Crystal	Symmetry	Case	Theory	Atomic volume [A^3/atom]	lab value
Ga2SeS	P-6m2	-	DFT (LDA)	22	-
WSnO4	Cmmm	-	PET-OMAD-S (machine-learned potential)	12	WSnO4 (Pnna): volume 13.65 Å³/atom (diffraction)
GaAl3N4	P-43m	-1% biaxial strain in the (001) plane	DFT-PBEsol	11	-
HfNbP2	P-3m1	P-3m1 order with 25% unlike pairs	DFT-PBEsol	17	-
MgZnSiO4	Imma	-2.4% uniaxial strain along [010]	MACE-MPA-0 (machine-learned potential)	10	-
Ga3AlO6	R32	R32 order with 50% unlike pairs	MACE-MPA-0 (machine-learned potential)	10	-
Cr2Rh2O7	Fd-3m	-	PBE+U	10	-
cubic GeTe	Fm-3m	-	rSCAN	27	volume 27.16 Å³/atom (diffraction)
SnPt2Se6	P-3m1	-	r2SCAN+D3(BJ)	23	-
RbCuMnS2	I-4m2	+0.5% biaxial strain in the (100) plane	SevenNet-l3i5 (machine-learned potential)	22	-
Zr3GeO8	P4/mmm	at 4.5 GPa	PET-MAD-S 1.6 (machine-learned potential)	10	Zr3GeO8 (I-42m) at ambient pressure: volume 10.91 Å³/atom (diffraction)
BaTi2NbO6	R32	at 6 GPa	PET-OMat-S (machine-learned potential)	12	-